Computed values

At the PBE0 level, Sc₃AlN₄ [P4/mmm] shows a computed bandgap of 1.84 eV.
At the SCAN level, tetragonal HfO₂ (remark: doubtful: it includes the strain energy of another functional's geometry) shows a ΔE relative to P21/c of 49.86 meV per atom.
According to MACE-MPA-0+D3(BJ) (machine-learned potential), Mg₂SnSiO₆ [R3] has a frequency of the lowest Γ-point optical mode (negative values denote imaginary frequencies) of 196.0 1/cm.
At the Vashishta (force field) level, α-quartz SiO2 [P3221] (at 8 GPa) shows a V/N of 10.7 Å³/atom. When SiO2 (P3121) at ambient pressure is measured, the volume is 12.58 Å³/atom (diffraction).
At the SCAN level, HfTiO4 [P-4m2] shows a formation energy of -3.55 eV/atom. Experimentally, HfTiO4 (orthorhombic alpha-PbO2 type, disordered, Pbcn) has a formation enthalpy of -2034 kJ/mol (powder, 298 K, oxide-melt solution calorimetry with tabulated oxide enthalpies).
At the GGA-PBE level, ScRe2SiC [Cmcm] (remark: doubtful: it includes the strain energy of another functional's geometry) shows a formation energy of -0.34 eV/atom.
At the rigid-ion Morse (force field) level, Ge2SnSiO8 [Immm] shows a V/N of 9.8 Å³/atom.
According to GGA-PBE, MnRu₃ [P4/mmm] (remark: doubtful) has a formation energy of 0.11 eV/atom.
According to r²SCAN, TaPtGe [P4/nmm] (at a pressure of 2 GPa) has an electronic DOS in a window of about ±0.2 eV centered on the Fermi energy of 0.641 states/eV per atom.
At the HSEsol level, In₄GaSc₃N₈ [P3m1] shows a computed smallest direct gap of 1.772 eV.
According to LAK, Ga₅N₂As₃ [Imm2] has a computed bandgap of 0.00 eV.
At the LDA level, MgCdHg₃ZnTe₆ [P1] (under uniaxial strain of +3.6% in the [010] direction) (remark: doubtful: the gap is so narrow that the bands may be crossed or inverted) shows a computed smallest direct gap of 0.038 eV.
According to GFN1-xTB (tight binding), Ga₂InP₃ [P3m1] (biaxial ε∥ = -0.75%, (0001) plane) has a V/N of 23.2 Å³/atom.
At the r²SCAN level, TaMoCSi [R3m] (biaxial ε∥ = +0.8%, (0001) plane) shows an εzz (z normal to the (0001) plane) of -1.012 %.
According to MACE-MPA-0 (machine-learned potential), FeCo₂NiB₄ [Pm] has a bulk modulus of 264 GPa.
At the SCAN level, EuH₂ [Pnma] (biaxial ε∥ = -0.75%, (001) plane) shows a net spin moment of 2.33 μB per atom.
At the rev-vdW-DF2 level, GeBiSb₃Te₇ [P3m1] shows a computed bandgap of 0.18 eV.
According to SevenNet-0+D3(BJ) (machine-learned potential), K₃NaTe₂O₈ [P-3m1] has a single-crystal elastic constant C44 of 6.81 GPa, a Poisson's ratio (Hill) of 0.321, a polycrystalline longitudinal elastic wave velocity vl of 3.703 km/s, a transverse wave speed cT in a polycrystalline solid of 1.903 km/s and a θD from the mean sound velocity of 243.9 K.
According to HSE, ScGaAl₂N₄ [P4mm] (under uniaxial strain of -3% in the [100] direction, other dimensions fixed) has a computed smallest direct gap of 1.716 eV.
According to vdW-DF-cx, Zr₂Ti₂NbN₅ [Immm] (biaxial ε∥ = +1.5%, (100) plane) (remark: doubtful) has an E_strained − E_unstrained of 7.718 meV per atom.
At the PBE+D3(BJ) level, PbZnSiS₄ [R3m] (at a pressure of 4.5 GPa) shows a unit cell dimension a of 3.459 Å, a unit-cell parameter c of 40.36 Å, a density of 5.110 g/cm³, a mean nearest-neighbour distance of 2.387 Å, a shortest Pb–neighbor distance in the first coordination shell of 2.607 Å and a distance from Pb to its farthest first-shell neighbor of 2.607 Å.
At the r²SCAN level, ThCu2Si2 [P4/nmm] shows a V/N of 16.6 Å³/atom.
According to PW91, Pt₂NiCu₉ [P4/mmm] (remark: doubtful) has an electronic DOS in a window of about ±0.4 eV centered on the Fermi energy of 0.471 states/eV per atom.
At the GGA-PBEsol level, Ti₃NiSi₄ [Pm] (biaxial ε∥ = +1%, (001) plane) shows a V/N of 13.8 Å³/atom.
According to MACE-MPA-0 (machine-learned potential), Ca₃Ti₂SnO₉ [Cm] has a V/N of 13.5 Å³/atom.
At the GGA-PBEsol level, AgCu₂Bi [F-43m] shows a frequency of the lowest Γ-point optical mode (negative values denote imaginary frequencies) of 57.48 1/cm.
According to GGA-PBEsol, HfZr₂TiSi₄ [Pm] (biaxial ε∥ = +1.6%, (100) plane) has a unit cell dimension a of 5.153 Å, a b of 3.795 Å, a unit-cell parameter c of 6.920 Å, a density of 6.396 g/cm³, a mean nearest-neighbour distance of 2.571 Å and a shortest Zr–neighbor distance in the first coordination shell of 2.685 Å.
At the rVV10 level, NaYF₄ [R-3m] (under uniaxial strain of +1.5% in the [0001] direction) shows a V/N of 14.2 Å³/atom.
According to GGA-PBE, a sheet of Re2Se3S (remark: doubtful) has a WF of 4.43 eV.
According to GGA-PBEsol, TiVO4 [Cmmm] (-0.8% biaxial strain in the (100) plane) has a V/N of 9.9 Å³/atom.
At the GGA-PBEsol level, Fe4Co3Ni [Cmmm] (-1.5% biaxial strain in the (001) plane, other dimensions held) shows a net spin moment of 2.06 μB per atom.
At the TPSS level, a sheet of TiS₂ (remark: doubtful: the gap is so narrow that the bands may be crossed or inverted) shows a computed smallest direct gap of 0.486 eV.